r2SCAN+D3(BJ) predicts that Sr3Ga3Ge2SbO14 in P321 has a calculated smallest direct gap of 4.084 eV.
DFT (PBEsol) gives ScNbMoGa in P4mm a lowest optical phonon at the zone centre (negative if imaginary) of 128.1 cm⁻¹.
PET-OMAD-S (machine-learned potential) predicts that Ga5In3N8 in P3m1 has a formation energy of -0.32 eV/atom.
PBEsol+SOC predicts that Y2Ge2O7 (yttrium pyrogermanate) in C2/m ((001) in-plane biaxial strain of +1%) (remark: without LO-TO splitting) has a highest zone-center phonon frequency of 923 cm-1.
DFT (PBEsol) gives SnGe5C2 in Cmm2 (at 8 GPa) a volume of 16.5 Å³/atom.
rSCAN predicts that hexagonal-diamond germanium in P6_3/mmc ((11-20) in-plane biaxial strain of +1.2%) has a volume of 23.4 Å³/atom. In the lab, unstrained Ge (Fd-3m) shows a volume of 22.63 Å³/atom (diffraction).
PET-OMat-S (machine-learned potential) gives RbScTe2 in R-3m (-1% uniaxial strain along [1-100]) a volume of 34.6 Å³/atom.
r2SCAN meta-GGA predicts that Hf4CuZn in P4/mmm has a formation energy of -0.17 eV/atom.
PBEsol+DMFT gives YRu2P2 in Fmmm a largest lasting moment of a d shell in the paramagnet of 0.017 μB, a largest instantaneous moment of a d shell of 1.440 μB and a mass enhancement of the quasiparticles of 1.071.
SevenNet-l3i5 (machine-learned potential) gives Ba2AgMg in Amm2 a bulk modulus of 8 GPa.
MGGAC gives Rb2CdGeSe4 in I-42m (same cell size and shape as K2CdGeSe4) a calculated band gap of 2.66 eV.
TPSSh predicts that Ba3PCl3 in Pm-3m has a calculated band gap of 1.64 eV.
DFT (PBEsol) predicts that Ge3Si3C2 in Pmm2 has a volume of 15.7 Å³/atom.
DFT (PBEsol) predicts that LuZnGa3 in I4mm has a density of 8.438 g/cm³, a mean distance to the nearest neighbour of 2.546 Å, a lattice constant a of 4.091 Å, a lattice constant c of 10.57 Å and a mean distance from the Lu site to its 16 nearest neighbours of 3.230 Å.
HSEsol predicts that Pd3Se2 in R32 has a lowest optical phonon at the zone centre (negative if imaginary) of 121.1 cm⁻¹.
DFT (PBEsol) predicts that Sn4PbS2Se3 in Imm2 has a volume of 25.6 Å³/atom.
SCAN+rVV10 predicts that CsRbK2MgAs2 in R3m has a mean electron effective mass of 0.24 m_e.
r2SCAN-L predicts that SnGe9 in Imm2 has a density of states within about 0.4 eV of the Fermi level of 0.033 states/eV per atom.
HSE06 hybrid DFT predicts that RhAl3 in Pm-3n has a density of states within about 0.2 eV of the Fermi level of 0.167 states/eV per atom.
r2SCAN meta-GGA predicts that Hf2Mo3Pt in R-3m (same cell size and shape as Hf2Ta3Pt) (remark: without LO-TO splitting) has a highest zone-center phonon frequency of 247 cm-1.
MACE-MPA-0 (machine-learned potential) gives Sc2HfRh2 in P-3m1 a formation energy of -0.75 eV/atom.
r2SCAN meta-GGA predicts that B2 PdAl in Pm-3m ((001) in-plane biaxial strain of -1.2%) has a density of states within about 0.2 eV of the Fermi level of 0.299 states/eV per atom and a mean Fermi velocity of 10.98 10⁵ m/s.
r2SCAN meta-GGA gives TaWCo6 in P4/mmm a phonon-limited resistivity at 300 K of 13.9 μΩ cm.
DFT (PBEsol) predicts that Ba6MgZnSe8 in R32 has a volume of 31.7 Å³/atom.
r2SCAN meta-GGA gives Ag2HgGeS4 in I-42m a density of 5.533 g/cm³, a mean distance to the nearest neighbour of 2.357 Å, a lattice constant a of 5.629 Å, a lattice constant c of 11.69 Å and a mean distance from Ag to its 4 nearest neighbours of 2.539 Å. In experiments on Ag2HgGeS4 (orthorhombic), the density is 5.629 g/cm³ (X-ray density).
r2SCAN meta-GGA gives FrCs3At4 in Im-3m a calculated band gap of 3.42 eV.
HSE06 hybrid DFT gives WCu2Ni in P4/mmm (same cell size and shape as WRu2Ni) (remark: without LO-TO splitting) a highest zone-center phonon frequency of 223 cm-1.
optB88-vdW gives MnP-type tungsten phosphide in Pnma a volume of 14.9 Å³/atom. Experimentally, WP (Pnma) has a volume of 14.39 Å³/atom (diffraction).
HSE06 hybrid DFT predicts that Ga2Al2N3P in Cmm2 has a calculated smallest direct gap of 0.930 eV.
DFT (PBEsol) predicts that CaCd2Ga2N4 in Cm (on the lattice of CaMg2Ga2N4) has a calculated smallest direct gap of 0.626 eV.
TM predicts that Ca3ZnAg2 in P4/mmm has a formation energy of -0.15 eV/atom.
r2SCAN meta-GGA gives AlGaV2O8 in C2/m a static dielectric constant of 9.8.